Computed values

* AlBAs2 (P-4m2): PBEsol+D3(BJ) (remark: doubtful) average electronic part of the relative permittivity 11.70, zero-frequency electronic refractive index (directional average) 3.421
* WMo3S5Se3 (Pm): LAK (remark: doubtful: it includes the strain energy of another functional's geometry) E_form -0.81 eV per atom
* Bi3Se2S (11-20) surface (P-3m1), 6.8 Å film: GGA-PBEsol (remark: doubtful) N(E) within ~0.2 eV of EF 0.568 states/eV per atom
* Li2NbBiO6 (11-20) surface (R-3), 10.5 Å film: r²SCAN conduction band minimum below the vacuum level 6.39 eV
* TlGaTe2 (I4/mcm): r²SCAN lattice parameter a 8.590 Å, unit-cell edge length c 6.885 Å, crystal density 6.921 g/cm^3, average distance from each atom to its closest neighbor 2.853 Å, minimum distance between any two atoms 2.656 Å [experiment: a = 8.429 Å]
* cubic CdTe (110) surface, 7.0 Å film: HSE06@PBE E_vac − E_VBM 5.72 eV [experiment: ionisation energy 5.8 eV ((110) face)]
* ilmenite NaSbO3 (R-3): HSE06+D3(BJ)-ATM theoretical band gap 4.55 eV [experiment: band gap 3.6 eV (ilmenite)]
* GeSi5N8 (I-4), Sb substituting for Si (site 2 of 2), 1 in 10: r2SCAN+D3(BJ) theoretical maximum gap around the Fermi energy 1.296 eV, theoretical gap between the highest occupied and lowest unoccupied levels 0.200 eV
* Pt3Ge2 (Cmcm), Ge-site Bi (7-fold site), 8.33% Bi: GGA-PBEsol N(E) within ~0.4 eV of EF 0.374 states/eV per atom
* Mo4SSeTe6 (Pm), sheet, 1 layer: LDA (remark: doubtful) work function φ 4.90 eV
* Mg2SSe (R-3m): GGA-PBE theoretical band gap 1.99 eV
* LaTaO4 (010) surface (P2/c), 5.7 Å film: PET-OMat-S (machine-learned potential) surface energy per unit area 0.48 J/m²
* LiCuBr2 (100) surface (Pmn2_1), 6.0 Å film: HSEsol theoretical Eg (direct) 3.926 eV
* PdNiSi2 (P2_1): MACE-MPA-0 (machine-learned potential) (remark: without LO-TO splitting) highest phonon wavenumber at q = 0 (without LO–TO splitting) 323 cm^-1
* TaRhTe4, sheet: PET-MAD-S 1.6 (machine-learned potential) E_form -0.46 eV per atom
* RuNiAgAl2 (I4mm), neutral Al antisite on the Ru site, 25-atom cell, from the pure elements: GGA-PBE defect formation energy -0.31 eV
* W4Mo (010) surface (Fmmm), 9.0 Å film: r²SCAN (remark: doubtful) N(E) within ~0.2 eV of EF 0.748 states/eV per atom
* SnSi3 (010) surface (Fmm2), 4.8 Å film, hydrogen-capped: GGA-PBE (remark: doubtful: it includes the strain energy of another functional's geometry) γ (relative to bulk and molecular H2) 0.277 J/m²
* TiNiGe (Pnma), (010) surface, 7.5 Å film: GGA-PBE work function φ 4.40 eV
* Cs3P2Cl9 (P-3m1), neutral P-site vacancy, 28-atom cell: r²SCAN mean outward relaxation of the nearest neighbours around the defect 0.208 Å, maximum host-atom displacement 0.479 Å
* CdPb3O4 (P4mm), sheet, 2 layers: r2SCAN+rVV10 theoretical Eg (direct) 1.893 eV
* NiZnSe2 (R-3m): LDA N(E) within ~0.2 eV of EF 0.635 states/eV per atom, average electron speed at the Fermi level 4.972 10⁵ m/s
* thortveitite (Sc2Si2O7) (C2/m), (110) slab, 5.1 Å film: r²SCAN theoretical band gap 4.29 eV
* Ge2SSe (P21/m), sheet, 4 layers: HSE06@PBE E_vac − E_VBM 5.08 eV [experiment: Ge2SSe (alloy, Pnma): ionisation energy 5.6 eV (XPS)]
* Zr6CN3 (R3), O substituting for N (site 3 of 3), 1 in 9: SevenNet-0 (machine-learned potential) substitution energy E_sub -1.58 eV
* SiCO4 (C2221), (110) surface, 4.5 Å film: GGA-PBE average distance from each atom to its closest neighbor 1.440 Å, height difference between the highest and lowest nuclei in the film 2.231 Å, minimum distance between any two atoms 1.378 Å
* WSSe (P-3m1), sheet, 1 layer: HSE06 (remark: doubtful) E_vac − E_VBM 5.48 eV
* LiMg7 (P-6m2), neutral Mg antisite on the Li site, under +0.5% of biaxial strain in the (0001) plane, 48-atom cell: GGA-PBEsol mean outward relaxation of the nearest neighbours around the defect 0.021 Å, maximum host-atom displacement 0.025 Å
* FeNi2Zn (110) surface (Pmmm), 8.1 Å film: GGA-PBE magnetization M 0.92 μB/atom
* InGaAl2P4 (P-42m), Sn substituting for In, 1 in 4: GGA-PBE lattice parameter a 5.603 Å, unit-cell edge length c 5.636 Å, average of the 4 shortest interatomic distances from the doping site 2.549 Å, ΔV/V (per-atom volumes) -0.024 %
* tetragonal ZrO2 (100) surface, 5.4 Å film: revPBE E_vac − E_VBM 4.81 eV
* Cu3Au-type Cu3Pt: GGA-PBE N(E) within ~0.4 eV of EF 0.412 states/eV per atom, isotropically averaged Drude plasma energy 6.491 eV, orientationally averaged ρλ figure of merit 9.116 10⁻¹⁶ Ω m², mixing energy relative to Pt and Cu in the Fm-3m structure -135.7 meV/atom